With rVV10, we obtain for β-AuSe ([001] axis strained uniaxially by +1%) a N(E) within ~0.2 eV of E_F of 0.132 states/eV per atom, a total energy per atom referenced to zero strain of 0.230 meV atom⁻¹ and a uniaxial stress (+ tensile, − compressive) of 0.272 GPa. Calculations on RuIr7 (space group #225) with TM yield a N(E) within ~0.2 eV of E_F of 0.859 states/eV per atom. Calculations on AgHg2GaO4 (space group #121) with vdW-DF-cx (remark: doubtful: it relaxed to a cell whose proportions differ from the given one's by over 8%) yield a formation energy of -0.8 eV/atom. Calculations on ordered Ba0.5Sr0.5NiSi (space group #99) with MACE-MPA-0 (machine-learned potential) yield an elastic stiffness c44 of 9.84 GPa, a ν_VRH of 0.241, an aggregate compressional wave velocity V_P of 3.143 km/s, a polycrystalline transverse sound velocity of 1.835 km/s and a θ_D from the mean sound velocity of 206.9 K. With r2SCAN, we obtain for PdAlTe4 (space group #12) (biaxially strained by -2.4% in the (001) plane) a maximum distance from Te to its first-shell neighbors of 2.787 Å. Calculations on Sc2IrAg (space group Fm-3m) with PBEsol yield an elastic stiffness c44 of 54.75 GPa, a ν_VRH of 0.361, an aggregate compressional wave velocity V_P of 4.532 km/s, a polycrystalline transverse sound velocity of 2.114 km/s and a θ_D from the mean sound velocity of 272.8 K. In the lab, BaAgP (P63/mmc) shows a volume of 25.76 Å³/atom (diffraction). With HSE06, we obtain for BaAgP (space group #194) a volume of 26 Å³/atom. With PBEsol+U, we obtain for Ti6C (space group #65) a N(E) within ~0.2 eV of E_F of 0.780 states/eV per atom. Calculations on NbCo2Cu (space group #225) (at the lattice parameters of NbCo2Al) with HSE06 (remark: doubtful; without LO-TO splitting) yield a maximum zone-center phonon frequency (no LO-TO splitting) of 253 cm⁻¹. Calculations on ordered Ba0.5Sr2.5SiO5 (space group #42) (biaxially strained by -1.2% in the (001) plane) with PBEsol yield a lowest optical-branch frequency at the BZ center (negative for an imaginary mode) of 40.88 cm⁻¹, a ⟨ε_∞⟩ of 3.616 and an isotropically averaged refractive index n(λ → ∞) of 1.901. With SevenNet-l3i5 (machine-learned potential), we obtain for Ca2Sb (space group #129) a formation energy of -0.9 eV/atom. Calculations on InAt3 (space group C2/m) with rVV10 yield a formation energy of -0.5 eV/atom.